| compound | space group | system | experiment | theory | remark | result |
|---|---|---|---|---|---|---|
| GaAl4N5 | #82 | pressurized to 5 GPa | - | HSE06 | - | calculated E_g 4.64 eV |
| Zn2Cd2Se3Te | #6 | - | - | SCAN | - | calculated E_g 0.51 eV |
| CrNi2Ag | #123 | pressurized to 10 GPa | - | N12 | - | average volume per atom 11.6 Å^3/atom |
| SrMn2F6 | #162 | - | - | GGA-PBEsol | - | average volume per atom 15.0 Å^3/atom |
| TiAg2 | Cmmm | - | - | GGA-PBEsol | without LO-TO splitting | highest phonon wavenumber at q = 0 (without LO–TO splitting) 228 cm-1 |
| Fe2CrCSn | #123 | uniaxial strain ε = +3% along [001] | - | GGA-PBEsol | - | DOS within ~0.2 eV of E_F 0.949 states/eV per atom; DOS spin polarization near E_F -15.59 %; maximum atom-resolved spin moment 1.121 μB; energy relative to the unstrained structure 12.32 meV/atom; stress along the uniaxial loading direction (positive for tension) 11.28 GPa |
| ScRhNiLi | #216 | - | - | r²SCAN | without LO-TO splitting | highest phonon wavenumber at q = 0 (without LO–TO splitting) 416 cm-1 |
| HfW2NbSi4 | #25 | - | - | GGA-PBEsol | without LO-TO splitting | highest phonon wavenumber at q = 0 (without LO–TO splitting) 411 cm-1 |
| BaCa2SiO5 | P-42m | - | - | HSE06+BSE | - | real part of the complex refractive index at 589 nm with excitonic effects 1.885 |
| CdMgZnSSe2 | #9 | uniaxial strain ε = -1.5% along [010] | - | r²SCAN | without LO-TO splitting | highest phonon wavenumber at q = 0 (without LO–TO splitting) 345 cm-1 |
| Li2TaNbO4 | P-3m1 | 2 + 2 superlattice | - | HSE06 | - | calculated E_g 2.29 eV |
| Lu2BiAsO8 | #5 | +2.4% (001) biaxial strain | - | GGA-PBEsol | doubtful: the cells may differ in a second way, such as a distortion that only some of them made, so their differences needn't come from the stated change | ε_s 18.3 |
| Ge3O4 | P21/c | +0.75% uniaxial strain along [001] | - | r2SCAN+rVV10 | - | longest Ge bond length in the first coordination shell 1.931 Å; average strain perpendicular to the loading direction -0.294 % |
| BeZnTe2 | #26 | - | - | GGA-PBEsol | - | conduction-band effective mass 0.31 m₀ |
| Y2HfN3 | I4/mmm | - | - | HISS | - | DOS within ~0.2 eV of E_F 0.152 states/eV per atom |
| YC2 | #69 | - | YC2 (I4/mmm): volume = 13.95 Å³/atom (diffraction) | HISS+SOC | - | average volume per atom 13.8 Å^3/atom |
| AlRuPdIn | F-43m | - | - | GGA-PBEsol | - | formation enthalpy -0.44 eV per atom |
| Mn2Fe2PdPt | #10 | using the Mn2Fe2PdNi cell parameters | - | optPBE-vdW | - | magnetization M 2.08 μ_B/atom |
| Li3Cl2At | #44 | +2.4% (001) biaxial strain | - | HSE06 | - | calculated E_g (direct) 4.357 eV |
| LuAl3O6 | #146 | - | - | r2SCAN+D3(BJ)-ATM | - | conduction-band effective mass 0.42 m₀ |
| AgZr4InC2 | #187 | - | - | r²SCAN | - | ρ_calc 7.093 g/cm3; nearest-neighbor distance averaged over all atoms 2.504 Å; lattice parameter along the a axis 3.330 Å; cell parameter along the c axis 14.91 Å; mean distance d_avg of the 12 nearest atoms from the Ag site 3.204 Å |
| Ti2CSi | #194 | - | - | r²SCAN | doubtful | DOS within ~0.2 eV of E_F 0.371 states/eV per atom |
| VMn3In2C2 | #156 | - | - | PET-OMat-S (machine-learned potential) | without LO-TO splitting | highest phonon wavenumber at q = 0 (without LO–TO splitting) 656 cm-1 |
| K2LiSb | F-43m | - | - | MACE-MPA-0 (machine-learned potential) | - | formation enthalpy -0.38 eV per atom |